Ni3CuAl2 (space group P3m1), +2.4% equibiaxial strain in (11-20)
functional: MACE-MPA-0 (machine-learned potential)
energy relative to the unstrained cell: 11.19 meV/atom
mean in-plane stress, positive in tension: 5.978 GPa

AgCuIn2 (space group P-6m2), at the lattice parameters of PdCuIn2
functional: r2SCAN
density of states within about 0.2 eV of the Fermi level: 0.286 states/eV per atom
mean Fermi velocity: 10.55 10⁵ m/s

CsLaCdTe3 (space group Cmcm)
functional: HSE06
volume: 41 Å³/atom
measured: volume = 39.28 Å³/atom (293 K, diffraction)

As2SeOBr2 (space group Pm)
functional: rVV10
mean electron effective mass: 0.42 m_e

Zr2WTi2C5 (space group R3m)
functional: OFR2
remark: doubtful: it includes the strain energy of another functional's geometry
formation energy: -0.8 eV/atom

C14H12F4At2N2 (space group P21/c)
functional: rVV10
remark: doubtful: two programs disagree under rVV10
hole mass (harmonic mean over directions): 3.583 m_e

MgNi6As4 (space group P-6m2)
functional: LDA
density of states within about 0.4 eV of the Fermi level: 0.566 states/eV per atom

Zr2TiTaS8 (space group P-3m1)
functional: rev-vdW-DF2
formation energy: -1.5 eV/atom